{"compound": "AuKO8Se2", "space_group": "P-1", "method": "PBEsol", "VRH shear modulus G [GPa]": 5.27, "polycrystalline Young's modulus (Hill) [GPa]": 13.56, "Poisson's ratio (Voigt–Reuss–Hill average)": 0.288, "polycrystalline longitudinal sound velocity [km s⁻¹]": 2.114, "v_t (polycrystal) [km s⁻¹]": 1.154}
{"compound": "Al2B6Zn", "space_group": "P6_3/mmc", "method": "SevenNet-0 (machine-learned potential)", "ω_max(Γ) of the simulation cell [cm⁻¹]": 914.2, "energy measured from that of the P6/mmm ordering with an unlike-pair fraction of 50% [meV per atom]": 26.00}
{"compound": "CoO3Ti", "space_group": "Pnma", "method": "r2SCAN", "CBM effective mass [m₀]": 1.31}
{"compound": "C13H16Ru", "space_group": "P-1", "system": "at 8 GPa", "measured": "C13H16Ru (P-1) at ambient pressure: volume = 8.54 Å³/atom (100 K, diffraction)", "method": "rVV10", "mean atomic volume [Å3/atom]": 7}
{"compound": "CrRu9V2", "space_group": "P4/mmm", "method": "MACE-MPA-0 (machine-learned potential)", "mean atomic volume [Å3/atom]": 14}
{"compound": "GaIn4N4Sb", "space_group": "R3m", "system": "on the lattice of In4AlN4Sb", "method": "rev-vdW-DF2", "theoretical VBM–CBM gap [eV]": 0.0}
{"compound": "Al4As5BiIn2", "space_group": "P3m1", "system": "-2.25% biaxial strain in the (0001) plane, other dimensions held", "method": "HSE06", "average nearest-neighbor distance [angstrom]": 2.484, "shortest center-to-vertex distance in the Bi coordination polyhedron [angstrom]": 2.613, "first-shell Bi bond distance (max.) [angstrom]": 2.696}
{"compound": "Sc4Pd5In", "space_group": "P4/mmm", "method": "BLYP", "theoretical VBM–CBM gap [eV]": 0.0}
{"compound": "Cu2Pd2Sn", "space_group": "C2/m", "system": "+3% biaxial strain in the (001) plane", "method": "MS-B86bl", "mean atomic volume [Å3/atom]": 15}
{"compound": "Sc3Ag3CrSe8", "space_group": "R-3m", "method": "r2SCAN", "theoretical VBM–CBM gap [eV]": 0.0}
{"compound": "ordered Mg0.25Zn0.75Pt", "space_group": "I4/mmm", "method": "PBEsol", "mean atomic volume [Å3/atom]": 14}
{"compound": "GdCoPbSi2", "space_group": "Aem2", "method": "HSE06", "remark": "doubtful: it includes the strain energy of another functional's geometry", "relative energy E_rel (reference: I4mm ordering) [meV per atom]": -56.10}